First-principles data

Q: What does DFT-r2SCAN give for μ-Nb6Co7?
A: The d ln M/d ln V is 1.63 and the bulk modulus (K) is 199 GPa.

Q: What does DFT-HSE06 give for K2CoAgH6 (P-3m1, no. 164)?
A: The calculated E_gap is 3.37 eV.

Q: What does DFT-r2SCAN give for ScHfCo2 (P4/mmm, no. 123)?
A: The size of the spin moment per scandium atom with spin-orbit interaction included is 0.30 μB, the size of the spin moment per hafnium atom with spin-orbit interaction included is 0.25 μB, the size of the spin moment per cobalt atom with spin-orbit interaction included is 1.23 μB and the total spin magnetic moment with spin-orbit coupling is 1.14 μB per formula unit.

Task: estimate the DFT-r2SCAN result for Rb2CoAgH6 (P-3m1, no. 164).
Answer: shortest Co–H bond length 1.56 Å, shortest Ag–H bond length 2.12 Å and shortest Rb–H bond length 2.94 Å

Q: What does GW (G0W0 from r2SCAN) give for Ba2YTaO6 (Fm-3m)?
A: The calculated E_gap is 5.53 eV.
Experimentally, it has a band gap of 4.6 eV (powder, diffuse reflectance).

Q: What does DFT-r2SCAN give for ordered SrIn2.5Al1.5 (P-4m2, no. 115)?
A: The electronic density of states at the Fermi level N(EF) is 0.21 per eV per atom.

Task: estimate the r2SCAN shifted to the HSE06 gap result for NaBa3RuO6 (R-3c, no. 167).
Answer: long-wavelength index of refraction 2.12, high-frequency dielectric constant ε∞ 4.51, index of refraction at 589 nm 2.23, optical anisotropy Δn in the long-wavelength limit 0.004, double refraction for 589 nm light 0.012 and Abbe value 10

Task: estimate the DFT-r2SCAN result for La3Zn (P4/mmm).
Answer: mean Bader effective charge QB of La 0.43 e and mean Bader effective charge QB of Zn -1.29 e

Q: What does DFT-r2SCAN give for CrMnB (Fddd)?
A: The incompressibility is 212 GPa.

Task: estimate the r2SCAN+rVV10 result for Li2Hf(OH)6 (R-3, no. 148).
Answer: in-plane (ab) hole effective mass 3.3 m_0 and mh* along c 3.9 m_0

Task: estimate the DFT-r2SCAN result for MgNiPtIn (F-43m, no. 216).
Answer: DOS at the Fermi level (SOC included) 0.50 per eV per atom

Task: estimate the r2SCAN with spin–orbit coupling result for KMg4Bi3 (P4/mmm, no. 123).
Answer: energy separation of the spin-split valence bands 0.00 meV, spin-splitting coefficient αVB 0.00 eV Å, SOC-induced conduction-band spin splitting 0.00 meV and conduction-band spin-splitting constant α 0.00 eV Å

Task: estimate the DFT-r2SCAN result for Sr2Pd4ZnIn3 (P-4m2).
Answer: mean Bader effective charge QB of Sr 1.44 e, mean Bader effective charge QB of Pd -0.93 e, mean Bader effective charge QB of Zn 0.13 e and mean Bader effective charge QB of In 0.24 e

Task: estimate the DFT-r2SCAN result for BaSnF6 (R-3m, no. 166).
Answer: in-plane (ab) hole effective mass 2.4 m_0 and mh* along c 13 m_0

Q: What does DFT-r2SCAN give for Na2SrHgF8 (P2/m)?
A: The net magnetization is 0.00 μ_B/atom.

Task: estimate the DFT-r2SCAN result for SrIrSi2 (Cmcm).
Answer: shortest Ir–Si bond length 2.39 Å and shortest Sr–Si bond length 3.19 Å